Crystal; Symmetry; System; measured; Method; Result
w-BN(11-20); -; d_slab = 5.1 Å; -; PBEsol; ionization energy 6.62 eV
Ga3AlAs4; Cm; (010) surface, 5.9 Å film; Ga0.75Al0.25As (alloy, F-43m): band gap 1.81 eV (film, 300 K, direct, reflectivity); PBE0@PBE; calculated band gap 2.14 eV
B2 MgLa(110); -; d_slab = 8.4 Å; -; PBE; work function 3.23 eV
Cl2 Y1 Zr1; -; neutral chlorine-site vacancy (next to 3 Y) in a sheet, supercell size: 36 atoms; -; PBE; "height between the outermost atoms 6.126 Å; mean outward shift of the defect site's first shell of neighbours 0.040 Å; largest shift of a host atom 0.062 Å"
Al2 In1 Sb3; P3m1, No. 156; neutral antimony-on-indium antisite defect, 24-atom cell, chemical potentials of the pure elements; -; LDA; formation energy 1.52 eV
rock-salt CaTe; Fm-3m; (001) surface, 18.9 Å film; -; PBEsol+D3(BJ); ionization energy 4.62 eV
C2 Nb1 Ti1(11-20); R-3m, No. 166; d_slab = 6.2 Å; -; PET-OMAD-S (machine-learned potential); surface energy 3.63 J/m²
CsCl-type RbBr; Pm-3m; -; RbBr (Fm-3m): volume 40.65 Å³/atom (diffraction); PET-OMAD-S (machine-learned potential); volume 33.8 Å³ per atom
As1 Cu6 Sb1 Se8; Amm2, No. 38; -; -; MS2; calculated band gap 0.00 eV
Mo1 S3 Te1 Zr1; P3m1, No. 156; neutral molybdenum-on-zirconium antisite defect (site 2 of 2), 36-atom cell, chemical potentials of the pure elements; -; PBE+D3(BJ); formation energy 2.05 eV
Hf2 S1; P63/mmc, No. 194; neutral hafnium-site vacancy, 24-atom supercell, S-rich conditions; -; PBE; formation energy 1.28 eV
Hf1 Sn2; -; (0001) film, ~13 Å thick; -; r2SCAN; density of states within about 0.2 eV of the Fermi level 0.499 states/eV per atom